First-principles data

At the LDA level, Zn2Cd4Se3Te3 (P3m1) shows a volume of 28 Å³/atom. As measured, unstrained CsAu (Pm-3m) has a volume of 38.60 Å³/atom (293 K, diffraction). At the PBE+D4 level, CsCl-type CsAu (under uniaxial strain of -1.2% in the [001] direction) shows a volume of 40 Å³/atom.